DFT results

| Compound | Space group | Case | experimental value | Method | Remark | Result |
|---|---|---|---|---|---|---|
| TiMoN<sub>2</sub> | #123 | - | - | GGA-PBEsol | - | length of lattice vector a 3.001 Å; lattice parameter c 4.263 Å; volumetric mass density 7.431 g cm⁻³; average nearest-neighbour interatomic distance 2.122 Å |
| Ta<sub>2</sub>Nb<sub>2</sub>Ir<sub>5</sub> | #71 | - | - | r2SCAN meta-GGA | - | length of lattice vector a 3.923 Å; cell parameter along the b axis 8.359 Å; lattice parameter c 8.688 Å; volumetric mass density 17.59 g cm⁻³; average nearest-neighbour interatomic distance 2.690 Å |
| PdCuZn<sub>4</sub> | #12 | - | - | r2SCAN meta-GGA | - | length of lattice vector a 8.664 Å; cell parameter along the b axis 3.576 Å; lattice parameter c 5.514 Å; volumetric mass density 8.872 g cm⁻³; average nearest-neighbour interatomic distance 2.618 Å; angle β between the conventional lattice vectors a and c 109.0 deg |
| TiPdAu | #107 | -2% uniaxial strain along [110] | - | r2SCAN meta-GGA | - | length of lattice vector a 3.324 Å; lattice parameter c 8.613 Å; volumetric mass density 12.26 g cm⁻³; average nearest-neighbour interatomic distance 2.693 Å; distance from palladium to the closest atom in its first coordination shell 2.669 Å; maximum first-shell bond length around palladium 2.997 Å |
| ordered Sr<sub>0.5</sub>Ca<sub>0.5</sub>AuGa | #164 | - | - | r2SCAN meta-GGA | - | length of lattice vector a 4.562 Å; lattice parameter c 7.730 Å; volumetric mass density 7.880 g cm⁻³; average nearest-neighbour interatomic distance 2.846 Å; distance from calcium to the closest atom in its first coordination shell 3.133 Å; maximum first-shell bond length around calcium 3.135 Å |
| MgNi<sub>2</sub>O<sub>3</sub> | #71 | - | - | HSE06 hybrid DFT | not the ground state | length of lattice vector a 2.969 Å; cell parameter along the b axis 4.196 Å; lattice parameter c 8.862 Å; volumetric mass density 5.706 g cm⁻³; average nearest-neighbour interatomic distance 2.091 Å |
| C<sub>5</sub>H<sub>16</sub>N<sub>2</sub>O<sub>10</sub>P<sub>2</sub> | #2 | at 1 GPa | - | rVV10 | - | length of lattice vector a 6.766 Å; cell parameter along the b axis 9.398 Å; lattice parameter c 10.41 Å; volumetric mass density 1.841 g cm⁻³; average nearest-neighbour interatomic distance 1.144 Å; distance from oxygen to the closest atom in its first coordination shell 0.981 Å |
| Li2Ba2BiSb | Imma | -1% biaxial strain in the (001) plane | - | HSE06 hybrid DFT | - | length of lattice vector a 6.981 Å; cell parameter along the b axis 6.979 Å; lattice parameter c 15.43 Å; volumetric mass density 5.471 g cm⁻³; average nearest-neighbour interatomic distance 3.111 Å; distance from bismuth to the closest atom in its first coordination shell 2.978 Å |
| LiC<sub>2</sub>O<sub>2</sub> | #12 | - | a = 7.107, b = 9.563, c = 3.297 Å (295 K, X-ray powder diffraction, on the paper's own axes) | GGA-PBEsol | - | length of lattice vector a 7.142 Å; cell parameter along the b axis 9.573 Å; lattice parameter c 3.291 Å; volumetric mass density 1.893 g cm⁻³; average nearest-neighbour interatomic distance 1.397 Å; angle β between the conventional lattice vectors a and c 101.0 deg |
| In<sub>2</sub>AlBN<sub>4</sub> | #187 | - | - | r2SCAN meta-GGA | - | length of lattice vector a 3.481 Å; lattice parameter c 9.269 Å; volumetric mass density 5.522 g cm⁻³; average nearest-neighbour interatomic distance 2.010 Å |
| In<sub>5</sub>GaN<sub>5</sub>As | #8 | +2% biaxial strain in the (001) plane | - | r2SCAN meta-GGA | - | length of lattice vector a 13.74 Å; cell parameter along the b axis 3.649 Å; lattice parameter c 8.404 Å; volumetric mass density 6.461 g cm⁻³; average nearest-neighbour interatomic distance 2.170 Å; distance from gallium to the closest atom in its first coordination shell 2.020 Å |
| Sc<sub>3</sub>HfCo<sub>4</sub> | #47 | spins ferromagnetic | - | GGA-PBEsol | - | length of lattice vector a 3.095 Å; cell parameter along the b axis 4.360 Å; lattice parameter c 8.724 Å; volumetric mass density 7.746 g cm⁻³; average nearest-neighbour interatomic distance 2.646 Å |